First-principles data

formula; space group; system; functional; remark; result; lab value
TiNbSi2; C2/m; -; PET-MAD-S 1.6 (machine-learned potential); without LO-TO splitting; maximum zone-center phonon frequency (no LO-TO splitting) 377 cm-1; -
ordered Cd0.25Zn0.75O; R-3m; -; PET-OMat-S (machine-learned potential); -; atomic volume 11 A^3/atom; -
RbSnH; Ama2; -; HSE06 hybrid DFT; -; "calculated direct band gap 1.026 eV; hole effective mass (harmonic mean over directions) 0.663 m_e"; -
monoclinic zirconium molybdate; C2/c; ε_[010] = -0.8%, uniaxial; HSE06 hybrid DFT; -; calculated direct band gap 4.442 eV; -
Ti6Nb2Pd3Pt; I4mm; -; r2SCAN meta-GGA; -; atomic volume 16 A^3/atom; -
ordered Ga0.8Al0.2Sb0.8As0.2; I-4m2; -; r2SCAN meta-GGA; -; hole effective mass (harmonic mean over directions) 0.092 m_e; -
LiCaN; P4_2/mmc; -; r2SCAN+rVV10; -; calculated VBM–CBM gap 1.5 eV; -
cubic Laves phase TiCo2; -; -; DFT (PBEsol); -; E_f -0.4 eV/atom; -
LaNi3Rh2; Cmmm; -; r2SCAN meta-GGA; -; "e-ph coupling constant 0.396; electron mean free path λ (300 K) 4.125 nm"; -
ordered Ba0.25Sr0.75S; P4/mmm; -; rSCAN; -; E_f -2.4 eV/atom; -
L12 Pt3Ag; -; +1.6% strain along the [001] axis, no transverse cell relaxation; DFT (PBEsol); -; calculated VBM–CBM gap 0.0 eV; -
ω-Zr; P6/mmm; -; r2SCAN meta-GGA; -; "electronic density of states near the Fermi level (within about 0.2 eV) 0.913 states/eV per atom; average electron speed at the Fermi level 3.370 10⁵ m/s; direction-averaged Drude plasma frequency 3.932 eV; basal-plane Drude plasma energy ħω_p 3.911 eV; ωp ∥ c 3.974 eV; orientation-averaged ρλ product 13.78 10⁻¹⁶ Ω m²"; -
Y3Fe2Cd; P4/mmm; -; HSE06 hybrid DFT; doubtful; wavenumber of the lowest-lying optical phonon at the Brillouin zone centre (negative if imaginary) 72.62 cm-1; -
SbOF; P21; -; PET-OMat-S+D3(BJ) (machine-learned potential); -; atomic volume 16 A^3/atom; SbOF (Pnma): volume = 16.62 Å³/atom (diffraction)
CaVO3; R3c; in the unit cell of CaNbO3; r2SCAN meta-GGA; -; maximum atom-resolved spin moment 0.824 Bohr magnetons; -
ordered Cs0.5K0.5RbTe; P-3m1; -; r2SCAN meta-GGA; without LO-TO splitting; maximum zone-center phonon frequency (no LO-TO splitting) 108 cm-1; -